Calculated properties

We ran r2SCAN on AsCs₂H₆Rh [P3̄m1] and found that its largest atomic moment is 0.38 μB and its magnetisation is 0.00 T.
When O₉Re₂V [Cmc2₁] is calculated with r²SCAN+U+rVV10, the largest atomic moment is 0.67 μB, the magnetisation is 0.00 T and the lead of parallel spins over the best other order is -6 meV per magnetic atom.
When AuGdS₂ [C2/m] is calculated with r2SCAN, the largest atomic moment is 6.96 μB, the magnetisation is 0.00 T and the lead of parallel spins over the best other order is -3 meV per magnetic atom.
When AuCl₆Cs₂Fe [I4/mmm] is calculated with r²SCAN+rVV10, the largest atomic moment is 3.84 μB, the magnetisation is 0.00 T and the lead of parallel spins over the best other order is -116 meV per magnetic atom.
We ran r2SCAN on Mn3Fe4Pt6Al7 [P4mm] and found that its largest atomic moment is 4.06 μB, its magnetisation is 0.19 T, its size of the spin polarisation at Fermi level is 9 % and its lead of parallel spins over the best other order is -68 meV per magnetic atom.
We ran HSE06 on BrClMn [Pmn2₁] and found that its largest atomic moment is 4.49 μB, its magnetisation is 0.00 T and its lead of parallel spins over the best other order is -30 meV per magnetic atom.
When 2H-barium cobaltite [P6₃/mmc] is calculated with PBE, the largest atomic moment is 0.76 μB, the magnetisation is 0.17 T, the size of the spin polarisation at Fermi level is 100 % and the lead of parallel spins over the best other order is 0.0 meV per magnetic atom. Measurements on BaCoO3 (P63/mmc) find an ordered moment of 0.53 μB (hexagonal, chains of face-sharing CoO6 octahedra, for Co, neutron powder diffraction).
When K₂NiO₃ [C2/m] is calculated with r2SCAN, the largest atomic moment is 1.93 μB, the magnetisation is 0.00 T and the lead of parallel spins over the best other order is -5 meV per magnetic atom.
When Cs2PbPdCl6 [Fm-3m] is calculated with r²SCAN+rVV10, the largest atomic moment is 1.09 μB, the magnetisation is 0.00 T and the lead of parallel spins over the best other order is -125 meV per magnetic atom.
When MnFe2S4 [Pc] is calculated with r2SCAN, the largest atomic moment is 4.09 μB, the magnetisation is 0.00 T and the lead of parallel spins over the best other order is -459 meV per magnetic atom.
When AlCuTi [Cmcm] is calculated with r2SCAN, the largest atomic moment is 0.96 μB, the magnetisation is 0.35 T, the size of the spin polarisation at Fermi level is 12 % and the lead of parallel spins over the best other order is 34 meV per magnetic atom.
We ran r²SCAN+rVV10 on FeS₅Th₂ [C2/c] and found that its largest atomic moment is 3.38 μB, its magnetisation is 0.00 T and its lead of parallel spins over the best other order is -64 meV per magnetic atom.
We ran r²SCAN+U on CuCrF6 [P2221] and found that its largest atomic moment is 2.24 μB, its magnetisation is 0.00 T and its lead of parallel spins over the best other order is -115 meV per magnetic atom.
We ran r²SCAN+U on NaCaMnO4 [Fdd2] (remark: the magnetic order is undecided) and found that its largest atomic moment is 1.56 μB, its magnetisation is 0.24 T and its lead of parallel spins over the best other order is 0.0 meV per magnetic atom.
We ran r²SCAN+U on MnTiCl5 [C2/m] and found that its largest atomic moment is 4.47 μB, its magnetisation is 0.00 T and its lead of parallel spins over the best other order is -3 meV per magnetic atom.
When FeLaO₄Sr [P4/nmm] is calculated with r²SCAN+U, the largest atomic moment is 3.84 μB, the magnetisation is 0.00 T and the lead of parallel spins over the best other order is -220 meV per magnetic atom. Measurements on FeLaO4Sr (K2NiF4 type, I4/mmm) find an ordered moment of 4.96 μB (single crystal, for Fe).
We ran r2SCAN on AsCaFe [Pnma] (remark: the magnetic order is undecided) and found that its largest atomic moment is 2.98 μB, its magnetisation is 0.59 T, its size of the spin polarisation at Fermi level is 98 % and its lead of parallel spins over the best other order is 3.3 meV per magnetic atom.
We ran r²SCAN+U on barium monoferrite [P2₁] and found that its largest atomic moment is 3.67 μB, its magnetisation is 0.00 T and its lead of parallel spins over the best other order is -306 meV per magnetic atom. Experiment gives BaFe2O4 (gamma, stuffed tridymite, orthorhombic Cmc2_1, Cmc21) an ordered moment of 3.74 μB (for Fe, 300 K, neutron powder diffraction).
When NaNiMnF6 [P1] is calculated with r²SCAN+U, the largest atomic moment is 3.33 μB, the magnetisation is 0.00 T and the lead of parallel spins over the best other order is -24 meV per magnetic atom.
We ran r2SCAN on rubidium copper trifluoride [C2/c] (remark: the magnetic order is undecided) and found that its largest atomic moment is 0.75 μB, its magnetisation is 0.00 T and its lead of parallel spins over the best other order is 0.0 meV per magnetic atom.
When Co₃P₂Ru [Pmn2₁] is calculated with r²SCAN+rVV10, the largest atomic moment is 1.46 μB, the magnetisation is 0.49 T, the size of the spin polarisation at Fermi level is 49 % and the lead of parallel spins over the best other order is 9 meV per magnetic atom.
We ran r2SCAN on Cl₉CrTl₃W [R3m] and found that its largest atomic moment is 2.77 μB and its magnetisation is 0.19 T.
We ran r2SCAN on GdVO4 [P3121] and found that its largest atomic moment is 6.88 μB, its magnetisation is 0.84 T and its lead of parallel spins over the best other order is 1 meV per magnetic atom.
When Ruddlesden–Popper Cr₃O₁₀Sr₄ is calculated with r²SCAN+U, the largest atomic moment is 1.65 μB, the magnetisation is 0.00 T and the lead of parallel spins over the best other order is -66 meV per magnetic atom.